With r2SCAN0, we obtain for Ca16Zr15WO48 (calcium zirconium tungsten oxide) (P-1) a heat of formation of -3.58 eV atom⁻¹.
Calculations on Zr5Sn2C3 (zirconium tin carbide) (R-3m) with GGA-PBEsol yield a heat of formation of -0.91 eV atom⁻¹.
With r²SCAN, we obtain for AgIn2AsS2 (I-4m2) a heat of formation of -0.49 eV atom⁻¹.
With r²SCAN, we obtain for double perovskite Ba2MnMoO6 a heat of formation of -2.68 eV atom⁻¹.
Calculations on Ba2MoO5 (P1) with HSE yield a heat of formation of -2.57 eV atom⁻¹.
Calculations on Ti6CN (C2) with r²SCAN yield a heat of formation of -0.73 eV atom⁻¹.
With r2SCANh, we obtain for ZnIn7Ga24N32 (zinc indium gallium nitride) (P-43m) a heat of formation of -0.45 eV atom⁻¹.
Calculations on CdGaSbTe (Pmn21) with r2SCAN+rVV10 yield a heat of formation of -0.33 eV atom⁻¹.
With r²SCAN, we obtain for Na6ZnO4 (sodium zinc oxide) (P63mc) a heat of formation of -1.46 eV atom⁻¹.
Calculations on intermetallic Ti36Ni (P-3m1) (nonmagnetic calculation) with r²SCAN yield a heat of formation of 0.06 eV atom⁻¹.
With r²SCAN, we obtain for intermetallic LuRhIn (Pnma) a heat of formation of -0.81 eV atom⁻¹.
With r2SCAN+U, we obtain for Cu32Cd15FeO64 (I-4) a heat of formation of -0.85 eV atom⁻¹.
With revTPSS, we obtain for Pd4Ge (palladium germanide) (P-1) a heat of formation of -0.39 eV atom⁻¹.
With HSE06+D3, we obtain for Hg2Cd2ZnTe5 (mercury cadmium zinc telluride) (I-4m2) a heat of formation of -0.36 eV atom⁻¹.
With r2SCAN+rVV10, we obtain for Ag2Cd3Cl8 (silver cadmium chloride) (R-3m) a heat of formation of -1.18 eV atom⁻¹.
With r²SCAN, we obtain for wurtzite InSb (P63mc) a heat of formation of -0.24 eV atom⁻¹. Experimentally, InSb (F-43m) has a formation enthalpy of -30.5 kJ/mol.